Computed values

DFT-PBEsol gives Cu3O4 (space group Fd-3m) a net magnetic moment μ of 0.30 μB per atom.
BLYP predicts that O3-type NaCrS2 (space group R-3m) has a net magnetic moment μ of 0.75 μB per atom.
HSE03 gives VSe2 (space group P-3m1) (remark: not the ground state) a net magnetic moment μ of 0.39 μB per atom.
LDA (VWN) predicts that MnFeNi6 (space group P4/mmm) has a net magnetic moment μ of 1.15 μB per atom.
AM05 gives a (100)-oriented film of TiNbO4 (thickness ≈ 10 Å, indexed as {110} in the underlying tetragonal cell, Se substituted for the outermost O) a net magnetic moment μ of 0.05 μB per atom.
DFT-PBEsol gives TiCrSe2(11-20) (space group P-3m1) (7.1 Å thick layer) a net magnetic moment μ of 1.01 μB per atom.
MS2 gives Fe2CoPd (space group Pmma) a net magnetic moment μ of 2.00 μB per atom.
DFT-PBEsol gives FeNiB2(010) (space group Amm2) (7.1 Å thick layer) a net magnetic moment μ of 0.28 μB per atom.
revPBE predicts that the (10-10) surface of CoAl (space group R-3m) (4.6 Å film) has a net magnetic moment μ of 0.42 μB per atom.
DFT (LDA) predicts that a nanosheet of CrPCl (space group P3m1) (layer number N = 1) has a net magnetic moment μ of 0.67 μB per atom.
WC gives Fe3NiAsP (space group Pmn21) a net magnetic moment μ of 0.65 μB per atom.
DFT-r2SCAN predicts that a nanosheet of MnBiSbTe4 (space group R3m) (layer number N = 1) has a net magnetic moment μ of 0.71 μB per atom.
Experiment gives Ni3Fe (Cu3Au type, Pm-3m) a saturation moment per atom of 1.2 μB (0 K, ordered state). DFT-PBE predicts that Ni3Fe (space group I4/mmm) has a net magnetic moment μ of 1.14 μB per atom.
As measured, Ni0.5Pt0.5 (alloy, Fm-3m) has a saturation moment per atom of 0.22 μB (average moment per atom). revPBE gives NiPt (space group R-3m) a net magnetic moment μ of 0.54 μB per atom.
DFT-PBEsol gives the (001) surface of bcc Fe (space group Im-3m) (4.3 Å film) a net magnetic moment μ of 2.80 μB per atom.
B3LYP predicts that GdSc2InO6 (space group P-3m1) has a net magnetic moment μ of 0.70 μB per atom.
DFT-PBE predicts that elpasolite Rb2NaCoF6 has a net magnetic moment μ of 0.40 μB per atom.
DFT (LDA) predicts that a (110)-oriented film of RuFe (around 8 angstroms thick, outermost ruthenium swapped out for nickel) has a net magnetic moment μ of 1.76 μB per atom.
DFT (LDA) gives the (110) surface of Fe2CoNi (space group P4/mmm) (6.1 Å film) a net magnetic moment μ of 1.96 μB per atom.
DFT-PBE gives a (100)-oriented film of VO2 (around 9 angstroms thick, outermost oxygen swapped out for selenium) a net magnetic moment μ of 0.36 μB per atom.
HSE03 gives gamma-Co2SiO4 a net magnetic moment μ of 0.86 μB per atom.
DFT (LDA) gives Co2Ni3(001) (space group Immm) (18.4 Å thick layer) a net magnetic moment μ of 1.02 μB per atom.
DFT-PBEsol predicts that D03 Fe3Ni has a net magnetic moment μ of 2.11 μB per atom.
DFT-PBEsol predicts that CoNiSi2 (space group Pmm2) has a net magnetic moment μ of 0.06 μB per atom.